| Formula | Space group | Case | experiment | Theory | Remark | Result |
|---|---|---|---|---|---|---|
| tetragonal barium titanate | No. 99 | -1.5% uniaxial strain parallel to [001] | - | GLLB-SC | doubtful | hole mass (harmonic mean over directions) 1.405 m_e |
| tetragonal ordered Cs₀.₅Na₀.₅PbCl₃ | No. 123 | - | - | PBE | doubtful | lowest optical phonon at the zone centre (negative if imaginary) -326.0 cm⁻¹ |
| orthorhombic GeSiCSn | No. 25 | - | - | optB86b-vdW | - | density of states within about 0.2 eV of the Fermi level 0.370 states/eV per atom; mean Fermi velocity 7.169 10⁵ m/s |
| monoclinic ScGa₂AlS₆ | No. 8 | at 3 GPa | - | PBE | - | volume 20.2 Å³ per atom |
| Ag6ZnSn | Pmm2 | - | - | PBE+D3 | doubtful: it includes the strain energy of another functional's geometry | formation energy -0.07 eV per atom |
| trigonal Ge₂SbGaTe₅ | No. 156 | +1.5% isotropic strain within the (0001) plane | - | MS2 | doubtful | density of states within about 0.2 eV of the Fermi level 0.231 states/eV per atom |
| TiSiC2 | P3m1 | -2% uniaxial strain along [0001] | - | PBE | - | lowest optical phonon at the zone centre (negative if imaginary) 104.0 cm⁻¹; mean electronic relative permittivity 12.51; long-wavelength refractive index (mean over directions) 3.537 |
| FeCoB2 | I-4m2 | - | - | SCAN | - | density of states within about 0.2 eV of the Fermi level 0.293 states/eV per atom; spin polarisation near the Fermi level -34.64 %; largest spin moment on one atom 2.007 μB |
| cubic LaPdCdCu | No. 216 | - | - | SevenNet-0 (machine-learned potential) | - | elastic constant C11 95.46 GPa; elastic constant C12 68.31 GPa; elastic constant C44 -20.02 GPa |
| ordered MoS₀.₂₅Se₀.₂₅Te₁.₅ | - | 2D sheet | - | PBE+D3(BJ) | doubtful | work function 4.69 eV |
| trigonal tellurium | - | +1% uniaxial strain parallel to [1-100] | - | PBE+D3(BJ) | doubtful | mean distance to the nearest neighbour 2.911 Å; shortest distance from Te to its first shell of neighbours 2.910 Å; longest distance from Te to its first shell of neighbours 2.913 Å |
| tetragonal GeSi₁₁ | No. 115 | +3.6% isotropic strain within the (001) plane | - | PBE | - | volume 21.6 Å³ per atom |
| IrSe2 | Pa-3 | - | - | LDA | - | density of states within about 0.4 eV of the Fermi level 0.677 states/eV per atom |
| hexagonal CdGa₂SnO₆ | No. 187 | - | - | r²SCAN | - | formation energy -1.36 eV per atom |
| trigonal TaZr₂C₂N | No. 156 | - | - | TPSS | - | density of states within about 0.2 eV of the Fermi level 0.298 states/eV per atom |
| Mg3CdZn2S6 | Pm | - | - | r²SCAN | - | calculated smallest direct gap 2.735 eV |
| AuReO4 | I41/a | on the lattice of AgReO4 | - | PBEsol+U | doubtful | hole mass (harmonic mean over directions) 1.518 m_e |
| MnFeP₂S₆ | - | 2D sheet | - | PBE | - | mean distance to the nearest neighbour 2.145 Å; height between the outermost atoms 3.038 Å; lattice constant a 5.854 Å; mean distance from the S site to its 3 nearest neighbours 2.323 Å |
| hexagonal DyH₃O₃ | - | - | - | PBE | - | formation energy -1.88 eV per atom |
| HfO2 | P42/nmc | +1.5% shear strain between [100] and [001] | - | SCAN | - | energy relative to the unstrained cell -0.142 meV/atom; shear stress -0.071 GPa |
| cubic MgAg₆Cl₈ | No. 225 | - | - | GFN1-xTB (tight binding) | - | calculated smallest direct gap 1.983 eV |
| wurtzite GaN | P63mc | +2.4% biaxial strain in the (0001) plane | unstrained GaN (hexagonal, P63mc): band gap = 3.4 eV | PBE | - | calculated smallest direct gap 1.415 eV |
| RhCo | R-3m | at 1.5 GPa | - | MACE-MPA-0 (machine-learned potential) | - | volume 12.9 Å³ per atom |
| 1T-HfSe2 | P-3m1 | - | - | LDA | - | volume 23.2 Å³ per atom |
| monoclinic Sc₂HfSiO₇ | No. 8 | - | - | MACE-MPA-0+D3(BJ) (machine-learned potential) | - | lowest optical phonon at the zone centre (negative if imaginary) 87.18 cm⁻¹ |
| orthorhombic HfSnO₄ | No. 65 | +1.2% uniaxial strain parallel to [001] | - | PET-MAD-S 1.6+D3(BJ) (machine-learned potential) | without LO-TO splitting | highest zone-center phonon 784 cm⁻¹ |
| hexagonal Hg₃AsSe₄I | No. 186 | - | optical gap = 2.13 eV (taken as an indirect gap, at an unstated temperature, from a Tauc plot of absorption, on a single crystal) | HSE06@PBE | - | calculated band gap 1.88 eV |
| orthorhombic ordered Ta₀.₂₅Nb₀.₇₅Bi | No. 25 | - | - | PET-OMAD-S (machine-learned potential) | without LO-TO splitting | highest zone-center phonon 213 cm⁻¹ |
| Cd2CrMoO8 | I-4m2 | - | - | PBE | doubtful | volume 14.2 Å³ per atom |
| tetragonal La₄MnFe₃Si₄ | No. 115 | +4.5% isotropic strain within the (110) plane | - | PBEsol | - | magnetic moment 0.13 μB per atom |
| zinc-blende magnesium sulfide | - | +1.5% uniaxial strain parallel to [111] | unstrained MgS (Fm-3m): highest zone-centre phonon = 240 cm⁻¹ (infrared spectroscopy) | SCAN | without LO-TO splitting | highest zone-center phonon 336 cm⁻¹ |
| tetragonal yttrium oxyiodide (YOI) | No. 129 | lattice fixed to that of BiOI | - | r²SCAN | - | electron effective mass 1.86 electron masses |